DFT results

At the r2SCAN level, ordered Hf0.5Ti0.5Re (Fm-3m, No. 225) shows a calculated bandgap of 0.00 eV.
At the r²SCAN+D3 level, NbAs2S2 (R3m, No. 160) shows a ΔHf of -0.72 eV/atom.
At the r²SCAN+rVV10 level, RbTlI6 (Pmn21, No. 31) shows a pressure coefficient of the mean refractive index of 114.51 10⁻³ per GPa, a max. stress optical coefficient (SOC) of 105.53 per TPa, a maximum M2 (longitudinal acoustic mode) of 691.24 10⁻¹⁵ s³/kg and a maximum Brillouin figure of merit n⁷p²/(ρv) of 6261 10⁻⁹ m² s/kg.
According to r2SCAN, AuTaS2 (P-6m2, No. 187) has a density ρ of 9.88 g/cm^3, a formation energy with respect to competing phases of 2 meV per atom, a cohesive energy per atom of 5.22 eV/atom and a total DOS at the Fermi energy of 0.09 per eV per atom.
At the at 0 K, r²SCAN+rVV10 level, GeS2-II shows a largest clamped electro-optic coefficient of 4.90 pm/V, a n³r^S in the optimum orientation of 63.8 pm/V and a maximum clamped EO figure of merit n³r/εr (εr in the field direction) of 7.93 pm/V.
According to r²SCAN+D4, VTe4I (P-1) has an electron density-of-states effective mass of 2.81 m_0, a smallest splitting between the lowest and next conduction bands near the conduction band minimum of 0.37 eV, a minimum directional electron effective mass of 0.47 m_0, a m*e along the heaviest axis of 3.48 m_0, an energy separation to the next conduction band at the CBM of 0.71 eV and a m*_DOS,h of 1.09 m_0.
According to HSE06, CaHg2TiF6 (Fm-3m, No. 225) has a calculated lowest direct bandgap of 2.20 eV.
Measurements on LaSn3 (Pm-3m) find a linear thermal expansion coefficient of 18.8 10⁻⁶/K (293 K). At the PBEsol, fully quasi-harmonic level, AuCu3-type LaSn3 shows a mean linear thermal expansion coefficient at 300 K (full QHA, PBEsol) of 19.5 ×10⁻⁶ K⁻¹.
Experiment gives RbAu (CsCl type, Pm-3m) a density of 6.78 g/cm³. According to r2SCAN, RbAu (Pnma, No. 62) has a density ρ of 6.52 g/cm^3, a formation energy with respect to competing phases of -16 meV per atom and a cohesive energy per atom of 2.41 eV/atom.
At the r²SCAN+rVV10 level, PtCu2Au7AlO2 (P3m1, No. 156) shows an average volume per atom of 14.4 A^3/atom.
At the DD-r²SCANH with spin-orbit coupling level, trirutile-type Li2GeF6 shows a calculated bandgap of 12.97 eV.
At the r2SCAN level, ThZrCo2Ge4 (Immm, No. 71) shows a density ρ of 8.93 g/cm^3, a cohesive energy per atom of 5.19 eV/atom and a total DOS at the Fermi energy of 0.423 per eV per atom.
According to r²SCAN+rVV10, In3I2Cl (C2/m, No. 12) has a magnetic moment per atom of 0.00 μB/atom.
According to HSE06, CsK2BiF6 (Cmmm) has a calculated lowest direct bandgap of 6.50 eV and a density ρ of 4.59 g/cm^3.
At the r²SCAN+rVV10 level, NbI4Br (Pmmn, No. 59) shows a magnetic moment per atom of 0.00 μB/atom.
According to r²SCAN+rVV10, Y2Ga3Ge3 (Amm2) has a density ρ of 6.07 g/cm^3, a formation energy with respect to competing phases of 183 meV per atom, a cohesive energy per atom of 4.15 eV/atom and a total DOS at the Fermi energy of 0.40 per eV per atom.
At the r²SCAN+rVV10 level, Zn2ScInS4 (R-3m, No. 166) shows an average volume per atom of 21.2 A^3/atom.
At the phonons alone in PBEsol, at 300 K level, LaRu2As2 (I4/mmm, No. 139) shows an electron mean free path at 300 K of 3.2 nm.
Measurements on SeO2 (P42/mbc) find a volume of 14.65 Å³/atom (173 K, diffraction). At the r²SCAN+rVV10 level, SeO2 (Pmc21, No. 26) shows an average volume per atom of 15.5 A^3/atom.
According to r²SCAN+rVV10, Tl2BaTe2 (R-3m, No. 166) has a density ρ of 6.97 g/cm^3 and a cohesive energy per atom of 3.42 eV/atom.
According to r²SCAN+rVV10, BaCdSb2 (I4/mmm, No. 139) has a magnetic moment per atom of 0.00 μB/atom.
According to r²SCAN+rVV10, MoSeS (P-3m1, No. 164) has an average volume per atom of 19.5 A^3/atom.
According to r2SCAN, VRuAs (F-43m, No. 216) has a density ρ of 7.93 g/cm^3, a formation energy with respect to competing phases of -1 meV per atom and a cohesive energy per atom of 5.08 eV/atom.
At the vdW-DF-cx level, NbTcO6 (P1, No. 1) shows an average volume per atom of 13.2 A^3/atom.
According to r²SCAN+rVV10, Ba2GeBr6 (P31m, No. 157) has a lowest optical phonon frequency ω_opt(Γ) of 53 1/cm, a max. Gamma-point phonon frequency (incl. LO/TO splitting) of 222 1/cm and a mean wavenumber of the polar vibrational modes of 82 1/cm.
When BaCu2GeSe4 (trigonal, P31) is measured, the density is 5.462 g/cm³ (single crystal, from X-ray cell). According to r2SCAN, BaCu2GeSe4 (I222) has a density ρ of 5.18 g/cm^3, a formation energy with respect to competing phases of 41 meV per atom and a cohesive energy per atom of 3.79 eV/atom.
At the r²SCAN+rVV10 level, KSnP (R3m, No. 160) shows an average volume per atom of 29.1 A^3/atom.
According to phonons alone in r²SCAN, at 300 K, BaAg2GeSi (I4mm, No. 107) has a r2SCAN electron mean free path at 300 K of 9.0 nm.
At the r2SCAN level, AcAl3S6 (R3, No. 146) shows a calculated bandgap of 3.15 eV.
At the r2SCAN level, Pt5AgP (P4/mmm, No. 123) shows a calculated bandgap of 0.00 eV.
At the HSE06 level, K2NaIrF6 (Fm-3m, No. 225) shows a calculated bandgap of 4.68 eV.
At the r2SCAN level, Bi4Re2O13 (P-1, No. 2) shows a r2SCAN electronic dielectric constant of 4.52.